Simulation summary

crystal  space group  lab value  method  remark  result
LiFeMoI6  P312  -  r²SCAN+U+rVV10  -  largest atomic moment 3.64 μB; magnetisation 0.00 T; lead of parallel spins over the best other order -7 meV per magnetic atom
Fr₅Cu₄O₇(O₂)  P1  -  r2SCAN  -  formation energy -0.98 eV per atom
Na₃Sb₃O₈  P-3  -  r2SCAN  -  net magnetic moment 0.00 μB per atom
MoMn₃B₄  Pm  -  PBE  -  formation energy -0.45 eV per atom
CaMnC  P4₂/nnm  -  r2SCAN  -  net magnetic moment 0.00 μB per atom
RbIrGe₃  I4mm  -  r2SCAN  -  density 7.76 g/cm³; cohesive energy 3.98 eV/atom; states at Fermi level 0.53 per eV per atom
orthorhombic CsPbBr3  Pnma  density = 4.86 g/cm³ (orthorhombic)  r2SCAN  -  density 4.75 g/cm³; energy above competing phases -5 meV/atom; cohesive energy 3.00 eV/atom
TaRhGe  Pnma  -  PBEsol  -  volume 15.0 Å³ per atom
CsNbI₃  P6₃/mmc  -  PBE  -  net magnetic moment 0.40 μB per atom
Li2MnF4  P21/c  -  r²SCAN+U  -  volume 11.9 Å³ per atom
ZrPt2Cu  Pmmn  -  r2SCAN  -  formation energy -0.90 eV per atom
BaI₂·2H₂O  C2/c  -  r²SCAN+rVV10  -  volume 18.3 Å³ per atom
AlGeSe  P6₃mc  -  r²SCAN+rVV10  -  mass that the first step gives off as Se 44.2 %
Li₃FeN₂  P1  -  r2SCAN  -  formation energy -0.51 eV per atom
Li₁₃Ga₅  Amm2  -  PBE  -  formation energy -0.25 eV per atom
Rb₂MgSbI  P4/nmm  -  HSE06  -  calculated band gap 1.54 eV
Co₅Be₄Si  P4/m  -  r2SCAN  -  net magnetic moment 0.00 μB per atom
KCuNiF₆  P4/nmm  -  r2SCAN  -  volume 12.8 Å³ per atom
Cs3CrMn2As3  Cmme  -  r2SCAN  -  formation energy -0.56 eV per atom
Sr₂Ta₂O₇  Cmcm  -  r²SCANh  -  net magnetic moment 0.00 μB per atom
Li₅SiP₃  Imm2  -  LAK  -  net magnetic moment 0.00 μB per atom
Li4SiO4  Cm  -  r2SCAN  -  electronic permittivity by r2SCAN 2.60
Na₂PdTe₂  Immm  -  r²SCAN+rVV10  -  volume 26.8 Å³ per atom
TbPt₂Al  R-3m  -  PBE  4f moments left out  net magnetic moment 0.00 μB per atom
LiMnBO3  P-6  volume = 10.11 Å³/atom (diffraction)  PBEsol  -  volume 9.8 Å³ per atom
GaHfTaO₆  Cc  -  PBE  -  density 7.34 g/cm³; energy above competing phases 39 meV/atom; cohesive energy 6.72 eV/atom
Zr5CuAs3  P63/mcm  -  r2SCAN  -  net magnetic moment 0.00 μB per atom
Na₃LuI₆  C2  -  r²SCAN+rVV10  -  formation energy -1.47 eV per atom
TlFe2Se2  C2/m  -  r2SCAN  -  density 7.33 g/cm³; cohesive energy 3.65 eV/atom
TlW₂Cl₇  P4₂/mmc  -  r²SCAN+U+rVV10  -  net magnetic moment 0.00 μB per atom
BaHfTe₃  Pnma  -  HSEsol  -  net magnetic moment 0.00 μB per atom
AgB₃S₅  P1  -  r²SCANh  -  calculated least direct gap 2.78 eV; density 2.91 g/cm³; energy above competing phases 122 meV/atom